Simulation summary

Within r²SCAN+rVV10, Cs<sub>3</sub>PaSc<sub>3</sub>Se<sub>8</sub> in #166 is found to have a volume of 31.1 Å3/atom. Within r2SCAN meta-GGA, Ga<sub>2</sub>PaRu in #11 is found to have a volume of 18.1 Å3/atom. Cs<sub>3</sub>PaSe<sub>6</sub>U<sub>2</sub> in #12 was studied in r²SCAN+rVV10, where its volume equals 33.0 Å3/atom. Al<sub>4</sub>GaTi in #36 was studied in r2SCAN meta-GGA, where its volume equals 15.8 Å3/atom. BiInY in #139 was studied in r²SCAN+rVV10, where its volume equals 28.1 Å3/atom. Sc2Ni17 in R-3m was studied in r2SCAN meta-GGA, where its volume equals 11.8 Å3/atom. Within r²SCAN+rVV10, Br<sub>6</sub>InLiSn<sub>2</sub> in #146 is found to have a volume of 32.4 Å3/atom. CCr<sub>3</sub>N in #63 was studied in r2SCAN meta-GGA, where its volume equals 9.5 Å3/atom. Ti3RhIr2 in Cmmm was studied in r2SCAN meta-GGA, where its volume equals 14.8 Å3/atom. Hf<sub>6</sub>Ti<sub>2</sub>Zr in #191 was studied in r2SCAN meta-GGA, where its volume equals 21.4 Å3/atom. Within r2SCAN meta-GGA, GaPt<sub>2</sub>Sn in #62 is found to have a volume of 18.2 Å3/atom. Within r²SCAN+rVV10, AlBr2Cl in Amm2 is found to have a volume of 26.9 Å3/atom. Within r2SCAN meta-GGA, Zr3CuAu2Al3 in P-62m is found to have a volume of 17.9 Å3/atom. Within r²SCAN+rVV10, pyrite-type copper disulfide is found to have a volume of 15.9 Å3/atom. Measurements on it find a volume of 16.17 Å³/atom (diffraction). Al<sub>2</sub>Au<sub>4</sub>Mg<sub>3</sub> in #12 was studied in r2SCAN meta-GGA, where its volume equals 18.0 Å3/atom. As<sub>2</sub>La<sub>6</sub>Pt in #189 was studied in r²SCAN+rVV10, where its volume equals 28.3 Å3/atom. Within r2SCAN meta-GGA, Cr2AsSe in P-6m2 is found to have a volume of 18.0 Å3/atom. Within r²SCAN+rVV10, ClCs<sub>2</sub>I<sub>3</sub>Sn in #71 is found to have a volume of 46.5 Å3/atom. Na2Pt(SeO3)2 in C2/m was studied in r2SCAN meta-GGA, where its volume equals 15.8 Å3/atom. CdMg<sub>3</sub>Sr<sub>2</sub> in #166 was studied in r2SCAN meta-GGA, where its volume equals 30.1 Å3/atom. Within r2SCAN meta-GGA, Ru<sub>2</sub>Sc<sub>3</sub>Zn in #123 is found to have a volume of 17.1 Å3/atom. Within r2SCAN meta-GGA, GaMoRu<sub>2</sub> in #123 is found to have a volume of 14.0 Å3/atom. BiSbSe<sub>5</sub>Sr<sub>2</sub> in #36 was studied in r²SCAN+rVV10, where its volume equals 29.0 Å3/atom. Within r2SCAN meta-GGA, Hf2NiN in Cmcm is found to have a volume of 13.8 Å3/atom.